InScNP [R3m], (112̄0) slab, thickness t = 3.8 Å by DFT-PBEsol → avg. NN distance r_NN 2.129 Å, vertical distance between the film's topmost and bottommost nuclei 2.564 Å, smallest interatomic separation 1.985 Å
Rh2O3(II)-type Al₂O₃, (010) slab, thickness t = 4.8 Å by DFT-PBEsol → avg. NN distance r_NN 1.823 Å, vertical distance between the film's topmost and bottommost nuclei 4.121 Å, smallest interatomic separation 1.731 Å
MoWPt₃Au₃ [I4mm] by DFT-PBE → ΔE_f 0.29 eV per atom
ZrTiO₄ [Pmn2₁], (100) slab, thickness t = 5.8 Å by DFT-HSE06 → computed energy gap 5.80 eV [experiment: bulk ZrTiO4 (alloy, Pbcn): band gap 3.65 eV (diffuse reflectance at room temperature)]
alpha-cristobalite SiO₂, (100) slab, thickness t = 5.1 Å by rigid-ion Morse (force field) → surface energy σ 1.79 J m-2 [experiment: SiO2 (phase not stated): mean surface energy 0.2577 J/m² (powder, filler surface in air, sum of dispersion and polar components, gravimetric wetting measurement)]
Bi₂InSbTe₆ [Pm], free-standing 2D crystal, 1L nanosheet by RPBE+D3 (remark: doubtful) → E_vac − E_VBM 5.24 eV
SnZnSe2 [R3m], sheet, 2 layers by PBEsol+D3 → cleaving energy 0.61 J m-2
Ir2Rh3NiAl6 [Pmmm] by DFT-PBE → atomic volume 13.4 A^3/atom
VPt₃Se₈ [P3̄m1] by DFT (LDA) (remark: doubtful: it includes the strain energy of another functional's geometry) → ΔE_f -0.36 eV per atom
Na₃MnCAsO₇ [P2₁/m] by optB86b-vdW → max. atomic spin moment m_s 4.452 μ_B
PrHg₂Cd [Fm3̄m] by DFT-PBEsol (remark: not the ground state) → density of states within about 0.4 eV of the Fermi energy 1.859 states/eV per atom, spin polarisation of the electronic states near the Fermi level 77.94 %, max. atomic spin moment m_s 2.036 μ_B
PtCdSb3 [I4mm], sheet, 1 layer by DFT (LDA) → density of states within about 0.2 eV of the Fermi energy 0.469 states/eV per atom
WMoSe₃Te [P3m1], Bi(Mo) center, 1-in-4 replacement by PBE+D3(BJ) → cell length a 3.448 Å, c-axis lattice parameter 12.75 Å, avg. dopant–NN distance (6 neighbors) 2.766 Å, atomic volume change ΔΩ/Ω_0 5.018 %
rutile SnO2 [P42/mnm], (001) surface, 9.7 Å film by revPBE+D3(BJ) → E_vac − E_VBM 6.57 eV [experiment: SnO2 (P42/mnm): ionisation energy 8.6 eV]
Ba₂LaTaO₆ [Pm], neutral V(O) center (site 1 of 5), 30-atom host supercell by DFT-r2SCAN → average outward relaxation of the first-neighbor shell around the defect 0.220 Å, displacement d_max of the most displaced host atom 0.311 Å
Ge3Si11 [Cm], Bi substituting for Ge (site 2 of 3), 1 in 6 by DFT (LDA) (remark: doubtful) → computed width of the largest electronic gap close to E_F 0.245 eV